Computed values

In the lab, NbSn0.3333 (alloy, Pm-3n) shows a formation enthalpy of -21.59 kJ/mol, or -0.1678 eV/atom (298 K, Knudsen effusion mass spectrometry at high temperature). r²SCAN gives A15 Nb3Sn (Pm-3n) an E_f of -0.2 eV/atom.
SevenNet-l3i5 (machine-learned potential) predicts that tetragonal Bi4Ti3O12 (started as Fmmm) has an E_f of -2.1 eV/atom.
LDA predicts that Nb2TaCN2 (I4mm) (remark: doubtful: it includes the strain energy of another functional's geometry) has an E_f of -1.1 eV/atom.
r²SCAN predicts that ScBa2NbO6 (P4/mmm) has an E_f of -3.4 eV/atom.
LAK gives Mn2AlP (P21) (remark: doubtful: it includes the strain energy of another functional's geometry) an E_f of -0.1 eV/atom.
LDA predicts that Cd3Zn3S5Te (P3m1) (remark: doubtful: it includes the strain energy of another functional's geometry) has an E_f of -0.7 eV/atom.
r²SCAN gives GeSb (Fm-3m) (remark: doubtful: it includes the strain energy of another functional's geometry) an E_f of 0.2 eV/atom.
GGA-PBE gives Ga6PAs3Sb2 (P3m1) an E_f of 0.0 eV/atom.
GGA-PBEsol predicts that ThIn4C4 (I4/m) has an E_f of 0.7 eV/atom.
LDA predicts that Ni6Sn2BiSb (Pmm2) (remark: doubtful: it includes the strain energy of another functional's geometry) has an E_f of -0.1 eV/atom.
PET-MAD-S 1.6 (machine-learned potential) predicts that Hg6SSe5 (P3m1) has an E_f of -0.2 eV/atom.
BLYP+D3 predicts that Ca2BrI3 (P3m1) has an E_f of -2.3 eV/atom.
PET-OMAD-S (machine-learned potential) gives C3Si5 (Amm2) an E_f of 0.5 eV/atom.
rVV10 predicts that GeBi2Sb2Te7 (P-3m1) has an E_f of -0.2 eV/atom.
vdW-DF-cx predicts that Co3NiGe2 (Pm) (remark: doubtful: it includes the strain energy of another functional's geometry) has an E_f of -0.2 eV/atom.
PET-MAD-S 1.6+D3(BJ) (machine-learned potential) predicts that CuGaCl2Br2 (Cm) has an E_f of -0.9 eV/atom.
r²SCAN gives Pt8GeSi7 (Pm) an E_f of -0.7 eV/atom.
GGA-PBEsol predicts that MnNiP2S6 (C2) (remark: doubtful: it includes the strain energy of another functional's geometry) has an E_f of -0.3 eV/atom.
GGA-PBEsol predicts that ZrNbW2N4 (Pmm2) has an E_f of -1.0 eV/atom.
PET-OMat-S+D3(BJ) (machine-learned potential) gives BiSbS3 (Cm) an E_f of -0.4 eV/atom.
GGA-PBEsol gives WSiC2 (P3m1) an E_f of 0.2 eV/atom.
GGA-PBEsol gives TlYCdN2 (Pmm2) an E_f of -0.1 eV/atom.
r²SCAN gives AlBNAs (P3m1) (remark: doubtful: it includes the strain energy of another functional's geometry) an E_f of 0.0 eV/atom.
GGA-PBE predicts that HfV2O6 (C222) (spins ferromagnetic) has an E_f of -2.6 eV/atom.